- SnGe2SiO8 (Cmm2): PET-MAD-S 1.6 (machine-learned potential) (remark: without LO-TO splitting) top optical phonon 862 cm-1
- rock-salt RbBr (Fm-3m, No. 225), +2% biaxial strain in the (001) plane, other dimensions held: PBEsol (remark: without LO-TO splitting) top optical phonon 87 cm-1; vs experiment: RbBr (Fm-3m): highest zone-centre phonon = 88 cm⁻¹ (film, far-infrared transmission)
- ScPdZnAl (F-43m, No. 216): MACE-MPA-0 (machine-learned potential) (remark: without LO-TO splitting) top optical phonon 244 cm-1
- Cu2ScAlO4 (P2/m): MACE-MPA-0 (machine-learned potential) (remark: without LO-TO splitting) top optical phonon 691 cm-1